MS2 gives IrCu2Al6 (space group P2/m) a calculated band gap Eg of 0.00 eV.

PBE gives Si7C3Ge4 (space group R3m) a unit-cell parameter a of 3.566 Å, a c-axis lattice parameter of 62.83 Å, a D_calc of 3.767 g cm⁻³ and a mean distance to the closest neighbouring atom of 2.111 Å.

PBEsol gives Mg2SiGeO6 (space group Cm) (+2.25% shear strain between [010] and [100]) an energy difference ΔE with respect to the unstrained lattice of 0.323 meV/atom and a shearing stress of 0.485 GPa.

PBE gives SnK2I6 (space group P4/mnc) a ΔEf of -0.97 eV per atom.

r2SCAN gives InAlPBi (space group R3m) an average volume per atom of 28.5 Å³ per atom.

In the lab, CrSb2 (I4/mcm) shows a saturation moment per atom of 0.4 μB (saturation moment). LAK predicts that CrSb2 (space group Fdd2) has a net spin moment of 0.00 μB per atom.

PBEsol predicts that W4VC5 (space group P-6m2) has an average volume per atom of 10.1 Å³ per atom.

r2SCAN predicts that Si3CO8 (space group P1) has a D_calc of 2.221 g cm⁻³, a mean distance to the closest neighbouring atom of 1.514 Å, a unit-cell parameter a of 4.547 Å, a cell parameter along the b axis of 6.338 Å, a c-axis lattice parameter of 6.714 Å and a mean distance between the carbon site and the 4 closest atoms of 1.387 Å.

HSEsol predicts that a sheet of SnGeS4 (-2% uniaxial strain in its plane, at right angles to a shortest lattice vector) has a calculated band gap Eg of 1.63 eV.

LAK predicts that Sr2RuSnO6 (space group P4/mcc) has a net spin moment of 0.20 μB per atom.

PBEsol gives CoCu2 (space group I4/mmm) a net spin moment of 0.52 μB per atom.

LDA+U predicts that a sheet of NiH2O2 has a calculated band gap Eg of 2.02 eV.